DFT results

Compound; Symmetry; Case; Functional; Remark; Result; measured
Cd2SnSiP4; I-4; Sn vacancy; r2SCAN with HSE06 band edges; further charges may be stable; "E_ZPL (electron capture, initial charge +1) 1.18 eV; lattice reorganization energy λ (e⁻ capture, initial q = +1) 0.57 eV; mean phonon energy of the q → q − 1 electron-capture transition with q = +1 23 meV; classical barrier for nonradiative electron capture in the +1 charge state 0.16 eV; photoluminescence peak energy for radiative recombination of a conduction-band electron with the defect in charge state +1 0.61 eV; emission bandwidth at room temperature for electron capture by a center of charge +1 0.42 eV"; -
Sc4HfN5; Immm; neutral missing nitrogen atom, 4j site at (0.5, 0, 0.3), N-rich conditions; DFT-r2SCAN; -; "unrelaxed defect formation energy 4.89 eV; change in total magnetic moment 0.0 μ_B"; -
SrGaAlS4; P4/nbm; substitutional lanthanum on the strontium site, in the growth environment that most promotes this defect; r2SCAN with HSE06 band edges; further charges may be stable; "formation energy at the VBM for charge state +1 -2.13 eV; formation energy at the VBM for charge state -1 5.06 eV"; -
theta-CuAl2; I4/mcm; dilute Ir solute; DFT-r2SCAN; "it replaces Cu; with a chemical potential of -0.48 eV for the replaced atom"; solution energy referenced to the solute's elemental chemical potential -2.07 eV; -
Eu4OBr6; P63mc; bromine vacancy migration, ion charge: -1, path: the easiest; HSE06 on a learned potential's paths; -; migration energy barrier 0.46 eV; -
MgSiO3; Pbca; F on O's site, site 8c at 0.19 0.57 0.98; r2SCAN with HSE06 band edges; -; photoluminescence linewidth at room temperature for recombination of a valence-band hole with the defect in charge state -1 0.96 eV; -
Hg2ZnS3; P3m1; neutral missing mercury atom, Wyckoff position 1b at (1/3, 2/3, 0.35), in the Hg-rich limit; DFT-r2SCAN; -; change in total magnetic moment 0.0 μ_B; -
Ag2ScInO4; P-3m1; substitutional magnesium on the scandium site, assuming phase equilibrium with the bulk decomposition products; r2SCAN with HSE06 band edges; further charges may be stable; "formation energy at the VBM for charge state 0 1.23 eV; formation energy at the VBM for charge state -1 1.62 eV"; -
cubic Y2O3; Ia-3; F on O's site next to a vacancy of Y; PBE0; -; association energy (positive = bound) for F_{O}[+1] + v_{Y}[−3] → (F_{O}-v_{Y})[−2] 1.50 eV; -
Zr2Au(001) slab; I4/mmm; a half-occupied layer of Au termination above Zr; DFT-r2SCAN; -; surface relaxation Δz of the outer Au atoms (relative to the slab center, outward positive) -0.20 Å; -
HgBeTe2; I-42d; interstitial hydrogen; DD-RSH-CAM; -; "(+1/−1) CTL above the VBM 1.05 eV; (+1/−1) CTL below the CBM 1.08 eV"; -
Ni5Al3(110) slab; Cmmm; a half-occupied layer of NiAl termination above Ni; DFT-r2SCAN; -; average surface stress (fxx + fyy)/2 (positive in tension) 2.6 N/m; -
ordered Ba0.75Sr0.25O(010) slab; Cmmm; Ba2O2 termination above BaSrO2, from the bulk band edges; DFT-HSE06; -; ionization energy 3.4 eV; -
Li23Sr6(110) slab; Fm-3m; a half-occupied layer of Li termination above 2 Sr; DFT-r2SCAN; -; E_vac − EF 2.8 eV; -
cadmium(II) sulfide(10-14) slab; R3m; S termination above Cd, from the bulk band edges; DFT-HSE06; -; ionization energy 6.3 eV; CdS (P63mc): ionisation energy 7.26 eV (photoemission)
CaPd3O4(110) slab; Pm-3n; Pd termination above PdO2; DFT-r2SCAN; -; E_vac − EF 4.3 eV; -